DFT results

LDA run on Cu2InAlO4 (space group Imm2), -3% biaxial strain in the (100) plane, other dimensions held finished: theoretical smallest direct gap = 1.392 eV
LDA run on ordered CoGe0.25Si0.75 (space group R3), +1% uniaxial strain along [11-20] finished: volume = 11 Å³ per atom
GGA-PBE run on strontium zirconium tin oxide (Sr2ZrSnO6) (space group I4/m), -2% biaxial strain in the (110) plane (remark: doubtful) finished: hole mass (harmonic mean over directions) = 2.350 m_e
GGA-PBE run on ordered Mg0.5Cd0.5SnSe2 (space group Cmmm), +0.8% uniaxial strain along [001] finished: lattice constant a = 8.256 Å, lattice constant b = 11.71 Å, lattice constant c = 4.178 Å, density = 5.673 g/cm³, mean distance to the nearest neighbour = 2.896 Å, shortest distance from Mg to its first shell of neighbours = 2.849 Å
GGA-PBEsol run on vacancy-ordered double perovskite rubidium hexachlorotellurate, -3.6% biaxial strain in the (001) plane, other dimensions held finished: theoretical band gap = 2.4 eV [measured: unstrained Rb2TeCl6 (Fm-3m): optical gap = 2.38 eV (300 K, diffuse reflectance)]
WC run on tricalcium tungstate (space group R-3) (remark: doubtful: it includes the strain energy of another functional's geometry) finished: energy of formation = -2.9 eV per atom [measured: Ca3WO6 (P21/c): formation enthalpy = -2930 kJ/mol (298 K, thermochemical tables)]
GGA-PBEsol run on InAlO3 (space group P63/mmc), -1% biaxial strain in the (0001) plane finished: lattice constant a = 3.222 Å, lattice constant c = 12.00 Å, density = 5.843 g/cm³, mean distance to the nearest neighbour = 1.934 Å, shortest distance from O to its first shell of neighbours = 1.860 Å, longest distance from O to its first shell of neighbours = 1.892 Å
PW91 run on cadmium tin oxide (CdSn3O4) (space group Cm) finished: energy of formation = -1.1 eV per atom
GGA-PBEsol run on ordered Ba0.5Ca0.5MnO3 (space group P-6m2) (remark: not the ground state) finished: net moment = 0.6 μB per atom
GGA-PBE run on cadmium zinc oxide (CdZn5O6) (space group P3m1) (remark: doubtful: the gap is so narrow that the bands may be inverted) finished: hole mass (harmonic mean over directions) = 0.308 m_e
GGA-PBE run on ferroelectric LN (space group R3c) finished: volume = 11 Å³ per atom [measured: volume = 10.55 Å³/atom (diffraction)]
LDA run on hcp Cd (space group P63/mmc) finished: lowest optical phonon at the zone centre (negative if imaginary) = 42.44 cm⁻¹